Compound	Symmetry	System	Method	Remark	Result	observed
La2SeSF2	P4mm	1 + 1 superlattice	SevenNet-l3i5 (machine-learned potential)	-	ΔEf -3.07 eV atom⁻¹	-
HfTiFe3As2	R3m	1 + 1 superlattice	MACE-MPA-0+D3(BJ) (machine-learned potential)	-	ΔEf -0.56 eV atom⁻¹	-
hexagonal Gd₂O₃	-	-	DFT-r2SCAN	-	ΔEf -3.74 eV atom⁻¹	Gd2O3 (Ia-3): formation enthalpy = -434 kcal/mol (298 K)
TiCo2Pt	P4/mmm	-	PBEsol+DMFT	-	largest long-lived d-shell local moment in the paramagnetic state 0.323 μ_B; largest equal-time local magnetic moment of any d shell 1.593 μ_B; quasiparticle mass enhancement 1/Z 1.562	-
RuSb	Pnma	-	SevenNet-0 (machine-learned potential)	-	average volume per atom 18.9 Å3/atom	volume = 18.15 Å³/atom (diffraction)
Zr₂Si	P4/nmm	-	DFT-PBEsol	-	average volume per atom 19.0 Å3/atom	Zr2Si (I4/mcm): volume = 19.39 Å³/atom (diffraction)
SrCuP	P-6m2	-	rMS-RPBEl	-	ΔEf -0.77 eV atom⁻¹	-
CaPtSi	P4/nmm	-	optB88-vdW	doubtful: it includes the strain energy of another functional's geometry	ΔEf -0.82 eV atom⁻¹	-
cubic perovskite CaNbO3	Pm-3m	-	DFT-PBEsol	-	average volume per atom 12.6 Å3/atom	-
TaAgCu2	I4/mmm	-	SevenNet-0 (machine-learned potential)	-	average volume per atom 14.4 Å3/atom	-
Ta₂Pd	I4/mcm	-	DFT-r2SCAN	doubtful: two programs disagree under PBEsol	k at 589 nm 3.877	-
Fe₆ScAlN	P4mm	superlattice with a 1 + 1 repeat	DFT-r2SCAN	-	electronic DOS in a window of about ±0.4 eV centered on the Fermi energy 0.682 states/eV per atom; spin polarisation in the vicinity of the Fermi level -43.58 %; maximum site-projected spin moment 2.591 μ_B	-
Ca₂Pt₂Zn	Immm	-	TM	doubtful: it includes the strain energy of another functional's geometry	ΔEf -0.72 eV atom⁻¹	-
Ba₂Sr₂Pt₂AuZn	P6̄m2	superlattice with a 2 + 2 repeat	PET-OMat-S (machine-learned potential)	-	Voigt–Reuss–Hill shear modulus 9.85 GPa; Hill-averaged Young's modulus 26.69 GPa; elastic modulus C11 57.77 GPa; elastic modulus C12 35.57 GPa; elastic modulus C13 11.20 GPa; elastic modulus C33 50.16 GPa	-
Mn₂VSi	F4̄3m	-	PBEsol+DMFT	-	largest long-lived d-shell local moment in the paramagnetic state 1.599 μ_B; largest equal-time local magnetic moment of any d shell 2.384 μ_B; quasiparticle mass enhancement 1/Z 2.822	-
Rh₃Ir	P6₃/mmc	-	PBEsol+DMFT	-	theoretical band gap Eg 0.00 eV	-